Calculated properties

| formula | space group | case | method | result | measured |
|---|---|---|---|---|---|
| Nb | Im3̄m, no. 229 | +0.75% biaxial strain in the (001) plane | PBE | density of states within about 0.2 eV of the Fermi level 1.508 states/eV per atom; mean Fermi velocity 5.614 10⁵ m/s; Drude plasma energy (mean over directions) 9.321 eV; Drude plasma energy (in the basal plane) 9.270 eV; Drude plasma energy (along c) 9.424 eV; resistivity times mean free path, ρλ (mean over directions) 3.852 10⁻¹⁶ Ω m² | unstrained Nb (Im-3m): plasma energy = 7.91 eV (from infrared Drude fit, optical), product of resistivity and mean free path = 3.72 10⁻¹⁶ Ω m² (the material constant of Mayadas et al.) |
| CuGaS₂ | R3̄m, no. 166 | - | PBEsol | elastic constant C13 48.94 GPa; elastic constant C33 294.4 GPa; elastic constant C44 4.35 GPa; Poisson's ratio (Hill average) 0.385 | - |
| delafossite AgInO₂ | - | - | PBEsol | density 7.255 g/cm³; mean distance to the nearest neighbour 2.093 Å; lattice constant a 3.275 Å; lattice constant c 18.83 Å; mean distance from the Ag site to its 2 nearest neighbours 2.066 Å | a = 3.276, c = 18.875 Å (3-layer polytype, powder X-ray diffraction) |
| MoN₃Ta₂ | P6̄m2, no. 187 | - | PBE | formation energy -1.04 eV per atom | - |
| GaN₂Y | P4̄m2, no. 115 | - | PBE | hole mass (harmonic mean over directions) 1.462 m_e; shear modulus (Hill average) 35.33 GPa; Young's modulus (Hill average) 96.90 GPa; elastic constant C11 209.6 GPa; elastic constant C12 60.07 GPa | - |
| Na2HgO2 | I4/mmm | at 7.5 GPa | rev-vdW-DF2 | calculated band gap 1.43 eV | - |
| Ca₂IP | R3̄m, no. 166 | -1.6% biaxial strain in the (11-20) plane | PET-OMat-S+D3(BJ) (machine-learned potential) | mean lattice thermal conductivity at 300 K 3.733 W/(m K); lattice thermal conductivity across the c axis at 300 K 4.235 W/(m K); lattice thermal conductivity along the c axis at 300 K 2.730 W/(m K); mean lattice thermal conductivity at 300 K with a single isotope of each element 3.751 W/(m K) | - |
| HfPdRuSi₂ | I4̄m2, no. 119 | - | r2SCAN | calculated band gap 0.00 eV | - |